According to r²SCAN, Zr4GaZnC2 (#187) has an average volume per atom of 17.0 Å³ per atom.
At the r²SCAN+SOC level, AgSc2Au (Fm-3m) shows an average volume per atom of 19.5 Å³ per atom.
At the MS-B86bl level, Ga4As3Sb (#115) shows an average volume per atom of 24.8 Å³ per atom.
At the PET-OMat-S (machine-learned potential) level, MgZn3S2SeTe (#6) shows an average volume per atom of 24.1 Å³ per atom.
According to GGA-PBEsol, Mn5CoPt2 (#139) (remark: doubtful) has an average volume per atom of 11.9 Å³ per atom.
According to r²SCAN, BeZn3S4 (#115) has an average volume per atom of 18.2 Å³ per atom.
At the mBEEF level, VSi2 (#225) shows an average volume per atom of 15.4 Å³ per atom. Experimentally, VSi2 (P6422) has a volume of 12.82 Å³/atom (diffraction).
According to HSE, CrTi2SiC4 (#156) has an average volume per atom of 11.8 Å³ per atom.
At the r²SCAN+D3(BJ) level, SrPtSb-type BaPtAs shows an average volume per atom of 25.6 Å³ per atom.
According to r²SCAN, LuCoC (#131) has an average volume per atom of 14.2 Å³ per atom.
According to r²SCAN+SOC, Ag4Au2TaNbS8 (#115) (-1% isotropic strain within the (001) plane) has an average volume per atom of 26.7 Å³ per atom.
According to r²SCAN+rVV10, Pt3Si (Pm-3m) has an average volume per atom of 14.5 Å³ per atom.
According to r²SCAN, Zn7S2Se2Te3 (#160) has an average volume per atom of 24.2 Å³ per atom.
According to r²SCAN, La2InSi (#123) has an average volume per atom of 27.9 Å³ per atom.
At the PET-OMAD-S (machine-learned potential) level, Pd5In (#10) shows an average volume per atom of 15.2 Å³ per atom.
According to GGA-PBEsol, Hf10PbSi (C2/m) has an average volume per atom of 20.8 Å³ per atom.
At the MS0 level, InAlBSb3 (#156) shows an average volume per atom of 27.3 Å³ per atom.
According to HSE, Co2RhNi3Mg6 (#71) (-1% isotropic strain within the (001) plane) has an average volume per atom of 13.5 Å³ per atom.
At the r²SCAN+rVV10 level, Cd2Be2S3Se (R3m) (-1% uniaxial strain along [1-100]) shows an average volume per atom of 20.0 Å³ per atom.
According to r²SCAN, Mg3Mo2WRh6 (#65) has an average volume per atom of 14.7 Å³ per atom.
According to PET-OMat-S (machine-learned potential), NaBC (#194) (+3% isotropic strain within the (0001) plane) has an average volume per atom of 10.2 Å³ per atom.
According to r²SCAN, Ba3Zr2PbO9 (#164) (-2.25% isotropic strain within the (0001) plane) has an average volume per atom of 14.7 Å³ per atom.
At the r²SCAN level, MgHgS2 (R-3m) shows an average volume per atom of 24.1 Å³ per atom.
According to r²SCAN, GaAl3N4 (#12) (under an applied pressure of 8 GPa) has an average volume per atom of 8.3 Å³ per atom.
According to LDA, GaAl3N3As (Pm) (+0.8% uniaxial strain along [100]) has an average volume per atom of 12.9 Å³ per atom.
At the SevenNet-0 (machine-learned potential) level, CsGeSbI6 (#149) shows an average volume per atom of 52.6 Å³ per atom.
According to OFR2, LaAuSn (#216) has an average volume per atom of 27.3 Å³ per atom.
At the HSE06+D3 level, N (#2) shows an average volume per atom of 21.0 Å³ per atom.
At the r²SCAN level, RbMgAsBr5Cl (#1) shows an average volume per atom of 34.3 Å³ per atom.
At the r²SCAN level, FePdNi4 (F-43m) shows an average volume per atom of 11.8 Å³ per atom.
According to r²SCAN, TaPdSi (P-62m) has an average volume per atom of 15.0 Å³ per atom.
According to SCAN+rVV10, ZrS2 (Cmc21) has an average volume per atom of 23.3 Å³ per atom.